In experiments on ZnV2O6 (C2) at ambient pressure, the volume is 11.07 Å³/atom (diffraction). We ran GGA-PBEsol on brannerite-type ZnV2O6 (P = 2 GPa) and found that its mean atomic volume is 10.6 A^3/atom.

We ran MACE-MPA-0 (machine-learned potential) on AgBiO2 (P63/mmc) and found that its total-energy difference E − E_P4mm is -185.0 meV/atom.

We ran LDA on tin zinc oxide (SnZnO2) (Cm) (P = 12 GPa) and found that its enthalpy relative to the R-3m phase is -98.78 meV/atom.

When Li2TaPO6 (R3) is calculated with GGA-PBE, the ρ_calc is 5.875 g cm⁻³, the average nearest-neighbor distance is 1.805 angstrom, the lattice parameter a is 4.954 angstrom, the unit-cell edge length c is 12.84 angstrom and the average P-site bond length (6 nearest neighbors) is 1.725 angstrom.

Measurements on ScAl3 (Pm-3m) find a shear modulus of 68 GPa, a Young's modulus of 166 GPa (295 K) and a Poisson's ratio of 0.201. When L12 ScAl3 (Pm-3m) is calculated with PET-OMat-S (machine-learned potential), the G_VRH is 60.45 GPa, the isotropic Young's modulus in the Voigt–Reuss–Hill (VRH) scheme is 146.1 GPa, the elastic stiffness constant C11 is 167.6 GPa, the elastic stiffness constant C12 is 41.39 GPa, the elastic stiffness constant C44 is 58.75 GPa and the Poisson's ratio from the Hill-averaged bulk and shear moduli is 0.208.

We ran GGA-PBEsol on Pb3S2Se (P-3m1) and found that its lattice parameter a is 4.220 angstrom, its unit-cell edge length c is 10.33 angstrom, its ρ_calc is 7.969 g cm⁻³ and its average nearest-neighbor distance is 2.970 angstrom.

Experiment gives YTaO4 (C2/c) at ambient pressure a band gap of 5.0 eV (transmittance). We ran r2SCAN0 on yttrium tantalum oxide (YTaO4) (P-4m2) (P = 6 GPa) and found that its theoretical smallest direct gap is 5.455 eV.

When Ba2BiTaO6 (R-3) (+1% biaxial strain in the (0001) plane) is calculated with PET-MAD-S 1.6 (machine-learned potential), the mean atomic volume is 15.9 A^3/atom.

When Mg3ZnO4 (P3m1) (-1.5% biaxial strain in the (11-20) plane) is calculated with GGA-PBEsol, the theoretical energy gap is 2.14 eV.

When palladium platinum cobalt oxide (PdPtCo2O4) (C2/m) is calculated with PET-OMat-S (machine-learned potential), the frequency of the lowest Γ-point optical mode (negative values denote imaginary frequencies) is 116.4 cm^-1.

When lithium hafnium tungsten oxide (Li2HfWO6) (R3) (under uniaxial strain of +1.2% in the [0001] direction) is calculated with GGA-PBE (remark: doubtful), the average electron effective mass is 1.29 mₑ.

When hafnium zirconium oxide (Hf3Zr2O10) (I4/mmm) is calculated with GGA-PBEsol (remark: doubtful), the directionally averaged hole effective mass (harmonic mean) is 0.731 mₑ.

We ran GGA-PBE on Pb4C3Ge (P-43m) (under uniaxial strain of -0.75% in the [110] direction) and found that its ρ_calc is 8.755 g cm⁻³, its average nearest-neighbor distance is 2.409 angstrom, its shortest Ge–neighbor distance in the first coordination shell is 2.609 angstrom, its longest Ge bond length in the first coordination shell is 2.612 angstrom and its mean transverse normal strain is 0.202 %.

Measurements on GaAs (cubic, F-43m) at ambient pressure find a density of 5307 kg/m³ (single crystal). We ran GGA-PBEsol on GaAs (P63/mmc) (at 4 GPa) and found that its lattice parameter a is 3.643 angstrom, its unit-cell edge length c is 6.290 angstrom, its ρ_calc is 6.644 g cm⁻³, its average nearest-neighbor distance is 2.626 angstrom, its shortest As–neighbor distance in the first coordination shell is 2.626 angstrom and its longest As bond length in the first coordination shell is 2.626 angstrom.

We ran PET-OMat-S (machine-learned potential) on TiMn2 (P63/mmc) (-2% biaxial strain in the (0001) plane) and found that its E_strained − E_unstrained is 9.772 meV/atom and its average in-plane normal stress (+ tensile, − compressive) is -6.399 GPa.

We ran HSE06@PBE on cubic BaCl2 (Fm-3m) and found that its theoretical smallest direct gap is 6.937 eV.

We ran GGA-PBEsol on Ta2NbPO2 (Pm) and found that its mean atomic volume is 13.3 A^3/atom.

We ran GGA-PBE on MnFePtNi (Pmm2) (+3% biaxial strain in the (010) plane, other dimensions held) (remark: doubtful) and found that its DOS within ~0.4 eV of E_F is 0.919 states/eV per atom, its maximum spin magnetic moment on a single atom is 3.650 μ_B, its E_strained − E_unstrained is 22.05 meV/atom and its average in-plane normal stress (+ tensile, − compressive) is 8.478 GPa.

We ran GGA-PBE on zinc-blende HfC and found that its mean atomic volume is 16.0 A^3/atom.

In the lab, unstrained Ni (Fm-3m) shows an ordered moment of 0.6 μB (for Ni, reduced to saturation at 0 K). We ran GGA-PBE on fcc Ni (biaxially strained by -0.75% in the (001) plane) and found that its DOS within ~0.2 eV of E_F is 1.683 states/eV per atom, its ⟨v_F⟩ is 2.801 10⁵ m/s, its spin polarization near E_F is -79.89 %, its maximum spin magnetic moment on a single atom is 0.666 μ_B, its E_strained − E_unstrained is 1.139 meV/atom and its average in-plane normal stress (+ tensile, − compressive) is -2.047 GPa.

When niobium tungsten sulfide (NbWS4) (P-6m2) is calculated with rev-vdW-DF2, the mean atomic volume is 18.7 A^3/atom.

Measurements on MnO (P63mc) find a volume of 13.26 Å³/atom (diffraction). We ran GGA-PBEsol on wurtzite MnO (antiferromagnetic order between adjacent (0001) planes) and found that its mean atomic volume is 12.6 A^3/atom.

When iridium platinum silicide (IrPt7Si8) (Pm) (biaxially strained by +3% in the (100) plane) is calculated with r2SCAN+rVV10, the DOS within ~0.4 eV of E_F is 0.255 states/eV per atom.

When Ga3Sc2AlPN5 (P3) (biaxially strained by +4.5% in the (11-20) plane) is calculated with GGA-PBEsol, the directionally averaged hole effective mass (harmonic mean) is 0.416 mₑ, the E_strained − E_unstrained is 41.05 meV/atom and the average in-plane normal stress (+ tensile, − compressive) is 10.66 GPa.

When double perovskite Ba2YBiO6 (Fm-3m) (at the lattice parameters of Ba2YNbO6) is calculated with WC, the theoretical smallest direct gap is 2.471 eV.

When lead zirconium titanium oxide (Pb2ZrTiO6) (P4mm) (biaxially strained by -1% in the (001) plane) is calculated with GGA-PBE, the mean atomic volume is 14.5 A^3/atom.

When Sc2InAl3Cd3O12 (Cm) (at the lattice parameters of Sc2InAl3Mg3O12) is calculated with GGA-PBEsol, the average electron effective mass is 0.42 mₑ.

We ran PET-OMAD-S (machine-learned potential) on Ba2Ag2CS (P-6m2) and found that its elastic stiffness constant C44 is 22.56 GPa.

We ran GGA-PBEsol on TiWTaC3 (P3m1) (-1% biaxial strain in the (0001) plane) and found that its DOS within ~0.2 eV of E_F is 0.343 states/eV per atom, its E_strained − E_unstrained is 3.877 meV/atom and its average in-plane normal stress (+ tensile, − compressive) is -5.981 GPa.

Experiment gives unstrained RbCl (Fm-3m) an electron mass of 1.03 m_e (polaron mass, cyclotron resonance). When rubidium chloride (RbCl) (Pm-3m) (biaxially strained by +0.5% in the (110) plane) is calculated with GGA-PBEsol, the average electron effective mass is 0.36 mₑ.

We ran GGA-PBEsol on rock-salt ScP and found that its Poisson's ratio from the Hill-averaged bulk and shear moduli is 0.234, its polycrystalline longitudinal sound velocity is 7.471 km s⁻¹, its transverse elastic wave velocity in the polycrystal is 4.403 km s⁻¹ and its Θ_D (elastic) is 553.4 K.

When SnSiO4 (C2) (under uniaxial strain of +1% in the [001] direction) is calculated with GGA-PBE, the mean atomic volume is 17.7 A^3/atom.